Calculated properties

| formula | symmetry | case | method | remark | result | experimental value |
|---|---|---|---|---|---|---|
| YScO3 | Pnma | - | DD-RSH-CAM | - | theoretical widest gap in the density of states around EF 7.872 eV; theoretical E_gap (HOMO-LUMO) 7.872 eV | YScO3 (phase not stated): band gap 5.8 eV (film, co-sputtered on Ge) |
| monoclinic Ag₂KCs₃Sb₂ | Pm, No. 6 | - | PBEsol | - | theoretical widest gap in the density of states around EF 1.079 eV; theoretical E_gap (HOMO-LUMO) 1.079 eV | - |
| Sr4OCl6 | P63mc | - | HSE06 | - | theoretical widest gap in the density of states around EF 6.104 eV; theoretical E_gap (HOMO-LUMO) 6.104 eV | - |
| ZnAs2 | P21/c | Al substituting for Zn (site 1 of 2), 1 in 16 | HSE06 | - | theoretical widest gap in the density of states around EF 0.884 eV; theoretical E_gap (HOMO-LUMO) 0.000 eV | undoped ZnAs2 (monoclinic, P21/c): band gap 1.05 eV (exciton optical spectroscopy) |
| Rb2PdF3Cl | Amm2 | neutral Pd interstitial, 28-atom cell | r²SCAN | - | theoretical widest gap in the density of states around EF 2.078 eV; theoretical E_gap (HOMO-LUMO) 0.886 eV | - |
| CaIrO3-type manganese metagermanate | - | - | r2SCAN0 | not the ground state | theoretical widest gap in the density of states around EF 3.955 eV; theoretical E_gap (HOMO-LUMO) 3.955 eV; maximum site-projected spin moment 4.619 μ_B | MnGeO3 (orthorhombic, Pbca): ordered moment 4.27 μB (for Mn, 1.1 K, Mn II site) |
| delafossite AgInO2 | R-3m | Li substituting for Ag, 1 in 7 | r²SCAN | - | theoretical widest gap in the density of states around EF 0.936 eV; theoretical E_gap (HOMO-LUMO) 0.936 eV | undoped AgInO2 (α, delafossite, R-3m): band gap 1.92 eV |
| chalcopyrite SnMgSb₂ | - | Cu substituting for Mg, 1 in 10 | HSE06 | - | theoretical widest gap in the density of states around EF 0.871 eV; theoretical E_gap (HOMO-LUMO) 0.000 eV | - |
| orthorhombic FeK₂C₄O₄ | Fddd, No. 70 | neutral K vacancy, 44-atom cell | HSE06 | - | theoretical widest gap in the density of states around EF 2.572 eV; theoretical E_gap (HOMO-LUMO) 0.079 eV; total spin moment ms of the cell 1 μ_B; maximum site-projected spin moment 0.676 μ_B | - |
| scheelite-type lutetium vanadate | - | Sb substituting for vanadium, 1 in 4 | r2SCANh+SOC | - | theoretical widest gap in the density of states around EF 4.064 eV; theoretical E_gap (HOMO-LUMO) 4.064 eV | undoped LuVO4 (I41/amd): band gap 3.76 eV (optical absorption) |
| orthorhombic caesium peroxide | Cmce, No. 64 | - | HSE06 | - | theoretical widest gap in the density of states around EF 3.117 eV; theoretical E_gap (HOMO-LUMO) 3.117 eV | - |
| B5N3P2 | Imm2 | neutral B-on-P antisite, 70-atom cell | WC | - | theoretical widest gap in the density of states around EF 0.671 eV; theoretical E_gap (HOMO-LUMO) 0.671 eV | - |
| cubic aluminium antimonide | - | Cu substituting for Al, 1 in 27 | PBEsol | doubtful: the moment doesn't fit the electron count, so bands are partly filled on this k-mesh | theoretical widest gap in the density of states around EF 0.931 eV; theoretical E_gap (HOMO-LUMO) 0.000 eV | undoped AlSb (F-43m): band gap 1.62 eV (300 K) |
| Ga5Al3As8 | R3m | neutral As-on-Ga antisite (site 3 of 5), 48-atom cell | HSE06 | - | theoretical widest gap in the density of states around EF 0.724 eV; theoretical E_gap (HOMO-LUMO) 0.724 eV | - |
| TiSn2S6 | - | sheet | HSE06 | - | theoretical widest gap in the density of states around EF 1.442 eV; theoretical E_gap (HOMO-LUMO) 1.442 eV | - |
| monoclinic BiLa₃O₃ | C2/m, No. 12 | Hf substituting for La (site 1 of 3), 1 in 18 | DD-RSH-CAM | - | theoretical widest gap in the density of states around EF 0.832 eV; theoretical E_gap (HOMO-LUMO) 0.832 eV; total spin moment ms of the cell 1 μ_B; maximum site-projected spin moment 0.064 μ_B | - |
| h-tungstic oxide | P6/mmm, No. 191 | - | DD-RSH-CAM | - | theoretical widest gap in the density of states around EF 2.232 eV; theoretical E_gap (HOMO-LUMO) 2.232 eV | WO3 (hexagonal, P6/mmm): band gap 2.74 eV (nanostructure, UV-vis diffuse reflectance) |
| cubic BNbO₄ | F4̄3m, No. 216 | F substituting for O, 1 in 16 | DD-RSH-CAM | - | theoretical widest gap in the density of states around EF 5.961 eV; theoretical E_gap (HOMO-LUMO) 1.715 eV; total spin moment ms of the cell 1 μ_B; maximum site-projected spin moment 0.158 μ_B | - |
| β-HfMo2O8 | C2/c | Zr substituting for Hf, 1 in 4 | HISS | - | theoretical widest gap in the density of states around EF 5.245 eV; theoretical E_gap (HOMO-LUMO) 5.245 eV | - |
| cubic manganese(II) hexafluorotitanate | Fm3̄m, No. 225 | O substituting for F, 1 in 24 | DD-RSH-CAM | - | theoretical widest gap in the density of states around EF 7.081 eV; theoretical E_gap (HOMO-LUMO) 7.081 eV; total spin moment ms of the cell 19 μ_B; maximum site-projected spin moment 4.554 μ_B | - |
| orthorhombic Zn₂CdMgO₄ | Cmmm, No. 65 | F substituting for O (next to 2 Cd, 2 Mg and 2 Zn), 1 in 16 | HSE06 | - | theoretical widest gap in the density of states around EF 2.102 eV; theoretical E_gap (HOMO-LUMO) 0.000 eV | - |
| cubic barium silicide | P4₃32, No. 212 | neutral Si vacancy, 48-atom cell | B3LYP | doubtful | theoretical widest gap in the density of states around EF 0.467 eV; theoretical E_gap (HOMO-LUMO) 0.467 eV | undoped BaSi2 (Pnma): band gap 1.24 eV (diffuse reflectance) |
| ilmenite-type VCuO₃ | R3̄, No. 148 | Fe substituting for vanadium, 1 in 8 | HSE06 | doubtful | theoretical widest gap in the density of states around EF 0.301 eV | - |
| rhombohedral Al₃Ga₄P₂As₅ | R3m, No. 160 | Fe substituting for Ga (site 3 of 4), 1 in 12 | HSE06 | doubtful: the moment doesn't fit the electron count, so bands are partly filled on this k-mesh | theoretical widest gap in the density of states around EF 0.967 eV; theoretical E_gap (HOMO-LUMO) 0.000 eV; total spin moment ms of the cell 3.5 μ_B; maximum site-projected spin moment 3.450 μ_B | - |